* TiO2(B) [C2/m], (001) surface, 12.7 Å film: MACE-MPA-0 (machine-learned potential) surface energy 0.35 J/m² [lab value: TiO2 (rutile, P42/mnm): mean surface energy 2.2 J/m² (surface enthalpy)]
* BiSb3S2Te4 [Cm, monoclinic], N incorporated on the S sublattice (NS) (next to 3 Bi), 1 in 6: SevenNet-0+D3(BJ) (machine-learned potential) substitution energy 2.56 eV
* beta-Nb2N [P-31m, trigonal]: RPBE density of states within about 0.4 eV of the Fermi level 0.414 states/eV per atom
* PbSiGe2 [P-4m2, tetragonal]: PBE volume 27.0 Å³ per atom
* wurtzite CdTe [P6_3mc, hexagonal]: r²SCAN calculated band gap 1.11 eV [lab value: CdTe (P63mc): band gap 1.47 eV (film, UV-Vis absorption)]
* InGaSbBi [R3m], neutral Sb vacancy, 28-atom cell: PW91 density of states within about 0.4 eV of the Fermi level 0.312 states/eV per atom
* KLaSn2O6 [P4/mmm]: PBE0+D3(BJ)-ATM calculated band gap 3.46 eV
* Si5C3Ge2 (100) [C2, monoclinic], 15.3 Å film: PBE (remark: doubtful: it includes the strain energy of another functional's geometry) surface energy 1.55 J/m²